Computed values

Task: estimate the PBE+D3 result for TaNbO5 (Cm, No. 8).
Answer: cell volume per atom 14.0 Å^3/atom

Q: What does HSE06 hybrid DFT give for Lu2Cu2HgSe5 (R3m, No. 160)?
A: The cell volume per atom is 24.1 Å^3/atom.

Q: What does r²SCAN+rVV10 give for KPCl6 (R-3, No. 148)?
A: The cell volume per atom is 23.9 Å^3/atom.

Task: estimate the r²SCAN+rVV10 result for InTeBr (P2_1/c, No. 14).
Answer: cell volume per atom 34.7 Å^3/atom
In the lab, InTeBr (P21/c) shows a volume of 34.31 Å³/atom (diffraction).

Task: estimate the r²SCAN+rVV10 result for In3I2Br (P-3m1, No. 164).
Answer: cell volume per atom 38.7 Å^3/atom

Task: estimate the DFT-LDA result for PdZn2 (Pnma, No. 62).
Answer: cell volume per atom 13.3 Å^3/atom

Task: estimate the r2SCAN meta-GGA result for KNi2Te2 (I4/mmm, No. 139).
Answer: cell volume per atom 24.0 Å^3/atom

Q: What does r²SCAN+rVV10 give for Pb3Br4Cl10 (C2/m)?
A: The cell volume per atom is 29.8 Å^3/atom.

Q: What does r²SCAN+rVV10 give for Cs2NiVI6 (Fm-3m, No. 225)?
A: The cell volume per atom is 36.2 Å^3/atom.

Task: estimate the DFT (PBE) result for Zr2B2S (P6_3/mmc, No. 194).
Answer: cell volume per atom 13.1 Å^3/atom

Q: What does r2SCAN meta-GGA give for K2PbO3 (Cmc21)?
A: The cell volume per atom is 18.5 Å^3/atom.
Measurements on K2PbO3 (P63/mcm) find a volume of 15.87 Å³/atom (diffraction).

Task: estimate the r²SCAN+rVV10 result for ZnAs (F-43m, No. 216).
Answer: cell volume per atom 21.8 Å^3/atom
When ZnAs (Pbca) is measured, the volume is 19.46 Å³/atom (100 K, diffraction).

Task: estimate the r²SCAN+rVV10 result for Rb2SeCl4 (P4/mmm).
Answer: cell volume per atom 32.1 Å^3/atom

Task: estimate the r2SCAN meta-GGA result for LuBe13 (Fm-3c).
Answer: cell volume per atom 9.2 Å^3/atom

Task: estimate the r2SCAN meta-GGA result for Li7B2 (Pmmn, No. 59).
Answer: cell volume per atom 16.3 Å^3/atom

Q: What does r2SCAN meta-GGA give for HfZnGaAl (Pmmm, No. 47)?
A: The cell volume per atom is 16.2 Å^3/atom.

Q: What does r²SCAN+rVV10 give for MgGe2Sb2S2 (P-3m1, No. 164)?
A: The cell volume per atom is 25.8 Å^3/atom.

Task: estimate the r²SCAN+rVV10 result for Cr2SeSCl2 (Pmm2, No. 25).
Answer: cell volume per atom 20.6 Å^3/atom

Task: estimate the r²SCAN+rVV10 result for CdSnTeO6 (P312, No. 149).
Answer: cell volume per atom 12.8 Å^3/atom

Q: What does r2SCAN meta-GGA give for RbNaMo3O10 (Pnma, No. 62)?
A: The cell volume per atom is 14.9 Å^3/atom.

Task: estimate the r2SCAN meta-GGA result for HfGeAs (P4/nmm, No. 129).
Answer: cell volume per atom 18.4 Å^3/atom

Q: What does r²SCAN+rVV10 give for LiGaI4 (Pc, No. 7)?
A: The cell volume per atom is 38.0 Å^3/atom.

Q: What does r²SCAN+rVV10 give for PtPb4 (P4/nbm)?
A: The cell volume per atom is 26.9 Å^3/atom.
In the lab, it shows a volume of 26.55 Å³/atom (diffraction).

Q: What does r2SCAN meta-GGA give for Sb2S3 (R-3m)?
A: The cell volume per atom is 25.4 Å^3/atom.
As measured, Sb2S3 (Pnma) has a volume of 24.33 Å³/atom (225 K, diffraction).